{"formula": "Bi2Sb2C3H6Te5Cl2", "sg": "P1, #1", "xc": "HSE06 hybrid DFT", "computed band gap [eV]": 0.9}
{"formula": "KBa2Ti2H3O4", "sg": "I4/mmm, #139", "xc": "r2SCAN meta-GGA", "bulk modulus B0 [GPa]": 65}
{"formula": "Li2PdSi", "sg": "F-43m", "xc": "r2SCAN meta-GGA", "mass density [g cm⁻³]": 4.78, "energy above the lowest-energy combination of other phases [meV per atom]": 11, "atomisation energy per atom [eV/atom]": 3.52, "electronic DOS g(EF) [per eV per atom]": 0.32}
{"formula": "LiNi7O8", "sg": "P-1", "case": "double counting: following, bands: r2scan, kelvin: 600", "xc": "r2SCAN+DMFT at 600 K with no U on the anions", "relative change in resistivity for a tenfold reduction in the assumed scattering rate [%]": 5, "DMFT-calculated S²/ρ in the PM phase at 600 K [μW/(cm K²)]": 8.1, "paramagnetic-state electron thermal conductivity at 600 K from dynamical mean-field theory [W m⁻¹ K⁻¹]": 2.4}
{"formula": "Ti2InP", "sg": "P-6m2, #187", "xc": "r2SCAN meta-GGA", "mass density [g cm⁻³]": 5.45, "atomisation energy per atom [eV/atom]": 4.50, "electronic DOS g(EF) [per eV per atom]": 0.602}
{"formula": "Na2LiC16Te", "sg": "R-3m, #166", "xc": "r2SCAN meta-GGA", "mean atomic volume [Å³/atom]": 13}
{"formula": "NaCl-type tin selenide", "xc": "HSE06 with spin-orbit coupling", "HSE06 direct–fundamental gap difference including SOC [eV]": 0.01, "spin–orbit lowering of the HSE06 gap Eg [eV]": -0.20}
{"formula": "LiAlGeSi6As2", "sg": "P3m1", "xc": "r2SCAN meta-GGA", "shear modulus of elasticity [GPa]": 38, "Young modulus [GPa]": 94}
{"formula": "Cs2AuIn3Te6", "sg": "C2/c, #15", "xc": "r2SCAN+rVV10", "mass density [g cm⁻³]": 5.52, "energy above the lowest-energy combination of other phases [meV per atom]": 14, "atomisation energy per atom [eV/atom]": 3.06}
{"formula": "Rb3TlRe4Se10", "sg": "R3, #146", "xc": "r2SCAN+rVV10", "ΔHf [eV/atom]": -0.7}
{"formula": "Si41C39", "sg": "P-4, #81", "xc": "r2SCAN meta-GGA", "mass density [g cm⁻³]": 3.19, "energy above the lowest-energy combination of other phases [meV per atom]": 44, "atomisation energy per atom [eV/atom]": 6.35}
{"formula": "rutile germanium dioxide", "sg": "P4_2/mnm, #136", "case": "temperature: 300", "measured": "GeO2 (P42/mnm): thermal conductivity = 52.9 W/(m K) (film, 1100 nm, along c, 300 K, time-domain thermoreflectance)", "xc": "Boltzmann equation in r2SCAN", "κl,avg (300 K, phonon BTE, r2SCAN) [W m⁻¹ K⁻¹]": 46.76, "lowest directional κL at room temperature (r2SCAN) [W m⁻¹ K⁻¹]": 39.0, "κL anisotropy (max/min) at room temperature from the r²SCAN phonon BTE": 1.59, "r2SCAN Boltzmann-equation mean phonon linewidth relative to frequency at room temperature [%]": 0.86, "off-diagonal share of the lattice thermal conductivity at room temperature from r2SCAN Boltzmann transport [%]": 0.56}
{"formula": "CsRh5S8", "sg": "C2/m, #12", "xc": "HSE06 hybrid DFT", "computed band gap [eV]": 1.4}
{"formula": "CaIn2N2", "sg": "R-3m, #166", "xc": "r2SCAN meta-GGA", "total magnetic moment per atom [μB per atom]": 0.0}
{"formula": "LiIn3AlAs3Se2", "sg": "Imm2, #44", "xc": "r2SCAN+rVV10", "bulk modulus B0 [GPa]": 50}
{"formula": "ThSi2-type YSi2", "sg": "I41/amd", "measured": "YSi2 (phase not stated): band gap = 0 eV (metallic, no gap)", "xc": "GGA-PBEsol", "computed band gap [eV]": 0.0}